First-principles data

| crystal | symmetry | system | theory | remark | ionisation energy [eV] | experimental value |
|---|---|---|---|---|---|---|
| MgCd2ZnO4 | C2/m | (010) slab, 7.9 Å thick | r2SCAN | - | 4.79 | - |
| MgMn2O8 | - | substitutional rhenium on the manganese site in a sheet, 1 out of 6 | r2SCAN | doubtful | 8.84 | - |
| GaGeSe | R-3m | 2D sheet, 2-layer | HSE06+D3 | - | 5.36 | - |
| In3PAs2 | Imm2 | (100) slab, 6.4 Å thick | HSE06 | - | 5.40 | - |
| La3CuO6 | - | (110) film, about 10 Å thick (on the ordered crystal's own axes), with Se for the outermost O | r2SCAN | - | 5.76 | - |
| copper germanium sulfide (Cu2GeS3) | Imm2 | (100) slab, 9.4 Å thick | PBEsol | - | 5.18 | - |
| zinc oxide (ZnO) | Pbca | (100) slab, 8.2 Å thick | HSE06 | - | 6.44 | ZnO (P63mc): ionisation energy 7.92 eV |
| anticotunnite cesium sulfide | - | (001) slab, 15.4 Å thick | r2SCAN | - | 2.77 | - |
| Mg2NF | I41/amd | (001) slab, 10.0 Å thick | WC | - | 4.11 | - |
| TmSeO3Cl | Pnma | (010) slab, 6.9 Å thick | r2SCAN | - | 7.52 | - |
| MgAg2TiSe4 | I-4 | (100) slab, 14.8 Å thick | HISS | - | 6.88 | - |
| CaSnO3 | Cmcm | (110) surface, 12.0 Å film | LDA | - | 5.93 | CaSnO3 (Pnma): ionisation energy 8.305 eV (film, 12 nm, in situ UPS) |
| Mg2SeI2 | - | sheet | PBEsol | - | 6.11 | - |
| In2Ga6Se7S | - | substitutional tellurium on the selenium site (site 1 of 7) in a sheet, 1 out of 14 | r2SCAN | - | 5.98 | - |
| Ga4GeSb2Te | I-42m | (100) surface, 12.1 Å film | LDA | - | 4.44 | - |
| Ca2Zn2SiGe | P-6m2 | (11-20) slab, 8.4 Å thick | r2SCAN+D3(BJ) | - | 3.67 | - |